Simulation summary

At the PET-OMAD-S (machine-learned potential) level, the SnSi2Ge3(11-20) surface [P3m1] (hydrogen-terminated film, 6.2 Å thick) shows a surface formation energy with respect to the bulk and H2 molecules of 0.216 J m⁻².

At the r2SCAN meta-GGA level, rhombohedral perovskite cesium germanium triiodide shows a harmonic mean of the directional hole effective masses of 0.172 m₀.

At the DFT (PBE) level, the corundum-type indium(III) oxide(10-11) surface [R-3c] (4.6 Å thick film) shows an ionisation energy of 5.9 eV. As measured, In2O3 (Ia-3) has an ionisation energy of 8.15 eV.

According to HSE06 hybrid DFT, a (100) slab of sodium zinc antimonide (NaZnSb) (thickness ~11 Å, Li replacing the outermost Na atoms) has an electron affinity of 3.7 eV.

According to r2SCAN+rVV10, a Br-for-Se substitution (Br_Se) in SnWS3Se [P3m1] (substitution level 1/4) (remark: doubtful) has a net spin magnetisation per cell of 0.125 μB and a largest local magnetic moment (spin contribution) of 0.044 μB.

At the r2SCAN meta-GGA level, fct CoPt shows a net magnetization of 1.2 Bohr magnetons per atom. As measured, it has a net moment of 1.2 μB/atom.

At the DFT (PBEsol) level, a neutral N vacancy defect (v_N) in Al2NP [R3m] (28-atom supercell, referenced to the pure elements) (remark: doubtful) shows a defect formation energy of 3.5 eV.

According to DFT-LDA, neutral antisite Al on the Y sublattice (Al_Y) in YAlSi [Cmcm] (36-atom supercell, referenced to the pure elements) (remark: doubtful: it includes the strain energy of another functional's geometry) has a defect formation energy of 3.4 eV.

According to DFT (PBE), the (111) surface of Ru [Fm-3m] (17.6 Å film) has an average DOS within approximately ±0.2 eV of the Fermi level of 1.241 states/eV per atom.

At the DFT (PBEsol) level, the CrFe2(001) surface [Fmmm] (11.8 Å thick film) (remark: not the ground state) shows an average DOS within approximately ±0.2 eV of the Fermi level of 1.150 states/eV per atom, a spin polarization P close to the Fermi level of 12.39 % and a largest local magnetic moment (spin contribution) of 1.992 μB.

According to PET-OMAD-S (machine-learned potential), a neutral C-on-Si antisite (site 4 of 4) in MoSi4C5 [R3m] (40-atom cell, from the pure elements) has a defect formation energy of 3.2 eV.

At the DFT (PBE) level, the ordered Mg0.5Cd0.5S0.5Se0.5(11-20) surface [P3m1] (4.2 Å thick film) shows an ionisation energy of 6.3 eV.

At the DFT (PBE) level, a 2D sheet of rhombohedral tungsten disulfide (2-layer) (remark: doubtful) shows an electron affinity of 3.8 eV.

At the DFT (PBEsol) level, Mg3SSeTe [P3m1] shows a calculated energy gap of 1.4 eV.

At the DFT-LDA level, AlB2-type manganese diboride shows an average DOS within approximately ±0.4 eV of the Fermi level of 0.314 states/eV per atom and a largest local magnetic moment (spin contribution) of 2.082 μB. In experiments on it, the ordered moment is 2.6 μB (for Mn, 77 K).

At the HSE06+D3(BJ) level, a sheet of As2Se3 [R-3m] (2 layers) shows an ionisation energy of 5.4 eV.

At the HSE06@PBE level, the (11-20) surface of GaAl2P3 [P3m1] (7.7 Å film) shows a calculated energy gap of 2.0 eV.

At the DFT (PBE) level, a neutral W vacancy defect (v_W) in TaWS2Se2 [P3m1] (24-atom supercell, referenced to the pure elements) (remark: doubtful: it includes the strain energy of another functional's geometry) shows a defect formation energy of 4.9 eV.

At the DFT (PBE) level, FeO [P42/mmc] (remark: not the ground state) shows an average DOS within approximately ±0.4 eV of the Fermi level of 0.999 states/eV per atom, a spin polarization P close to the Fermi level of -65.57 % and a largest local magnetic moment (spin contribution) of 1.852 μB. Measurements on FeO (Fm-3m) find an ordered moment of 4.03 μB (for Fe, for the composition Fe₀.₉₉O, at 8 K, by neutron diffraction, on a powder).

At the HSE06@PBE level, a 2D sheet of ordered Sn0.5Ge0.5Bi2Te4 [P-1] (2-layer) shows a calculated energy gap of 0.9 eV.

At the MACE-MPA-0 (machine-learned potential) level, Hf4Nb2CN5 [P-3m1] shows a B0 of 289 GPa.

According to DFT-LDA, the (001) surface plane of germanium (Ge) (hydrogen-terminated film, 13.0 Å thick) (remark: doubtful: it includes the strain energy of another functional's geometry) has a surface formation energy with respect to the bulk and H2 molecules of 0.371 J m⁻².

At the DFT (PBEsol) level, the hcp cadmium(0001) surface (15.9 Å thick film) shows a calculated energy gap of 0.0 eV. Experiment gives bulk Cd (P63/mmc) a band gap of 0 eV (a metal, no gap).

At the MACE-MPA-0 (machine-learned potential) level, the PtPdGe2(100) surface [Pmn21] (7.3 Å thick film) shows a surface energy per unit area of 1.1 J m⁻².

At the r2SCAN meta-GGA level, a Sb-for-Si substitution (Sb_Si) (site 1 of 4) in Sn2Si4C5Ge [Cm] (substitution level 1/12) shows a substitution energy E_sub of 3.5 eV.

According to HSE06 hybrid DFT, the Pb2SnSe3(11-20) surface [P-3m1] (4.3 Å thick film) has an electron affinity of 3.2 eV.

According to PBE0, a Sb-for-Zr substitution (Sb_Zr) in zirconium silicate (ZrSiO4) [Imm2] (12.5% Sb-doped, at a (110) biaxial strain of -1.5% (ordered structure's axes)) (remark: doubtful) has a calculated largest gap near EF of 2.735 eV. In the lab, undoped ZrSiO4 (amorphous) shows a band gap of 6.0 eV.

At the AM05 level, neutral interstitial Cu (Cu_i) in HfGeZrTiO8 [C2] (supercell size: 24 atoms) shows a net spin magnetisation per cell of 1 μB and a largest local magnetic moment (spin contribution) of 0.472 μB.

At the optB86b-vdW level, V3BiSb [R-3m] shows a calculated energy gap of 0.0 eV.

According to DFT (PBEsol), the (001) surface of B20 MnSi [P213] (6.7 Å film) has a mean nearest-neighbour distance of 2.333 Å, a film thickness (nucleus to nucleus) of 5.271 Å and a minimum atomic pair distance r_min of 2.316 Å.

At the DFT (PBEsol) level, the Heusler Ni2MnSn(110) surface [Fm-3m] (8.4 Å thick film) shows a surface energy per unit area of 1.5 J m⁻².

At the DFT (PBEsol) level, ordered Hf0.5Zr0.5O2 [Pc] shows a minimum atomic pair distance r_min of 2.030 Å.